With DFT-PBEsol, we obtain for Co2 Fe1 N1 Pt1 (P4/mmm, #123) (+2% biaxial (001) strain at constant perpendicular cell length) a magnetic moment of 1.21 μB/atom. With DFT-r2SCAN, we obtain for O5 S1 W2 (P4mm, #99) (+1.2% shear, axes [001] and [110]) an energy relative to the unstrained cell of 0.055 meV/atom and a shear stress of 0.098 GPa. With rev-vdW-DF2, we obtain for C6 Pb3 Si1 (R3m, #160) a formation energy of 1.46 eV/atom. With vdW-DF-cx, we obtain for FePt (Pm-3m) (remark: not the ground state) a formation energy of -0.01 eV/atom. Experiment gives FePt (P4/mmm) a formation enthalpy of -46 kJ/mol (high-temperature direct synthesis calorimetry). Calculations on Mg1 Te1 (F-43m, #216) (-1.5% [111] uniaxial strain) with DFT-HSE06 yield a volume of 33.5 Å³/atom. Measurements on unstrained Mg1 Te1 (P63mc) find a volume of 33.00 Å³/atom (diffraction). Calculations on Hf1 Se6 Ti2 (P-31m, #162) (33% unlike-species pairs, P-31m ordering) with r²SCAN+D3(BJ) yield a formation energy of -1.38 eV/atom. Calculations on C12H10Cl2ZnN2O4 (P-1, #2) with rVV10 (remark: without LO-TO splitting) yield a highest zone-center phonon of 3129 cm-1. With HISS, we obtain for monoclinic BaBiO3 (C2/m, #12) (at a pressure of 6 GPa) a volume of 15.5 Å³/atom. Measurements on BaBiO3 (C2/m) at ambient pressure find a volume of 16.42 Å³/atom (diffraction). Calculations on Ga1 S1 Te1 (P2_1/c, #14) with DFT-PBEsol (remark: doubtful) yield a density of states within about 0.4 eV of the Fermi level of 0.175 states/eV per atom. Calculations on Ni2 Pd3 Rh4 (Immm, #71) with DFT-r2SCAN yield a magnetic moment of 0.79 μB/atom. Calculations on C4H20Cl6Ir2O6 (P-1, #2) (-1.6% (001) biaxial strain) with HSE06+D3(BJ) (remark: doubtful) yield a hole mass (harmonic mean over directions) of 7.480 m_e. With DFT-HSE06, we obtain for Li1 O8 Sb3 (C2/m, #12) a calculated band gap of 1.99 eV.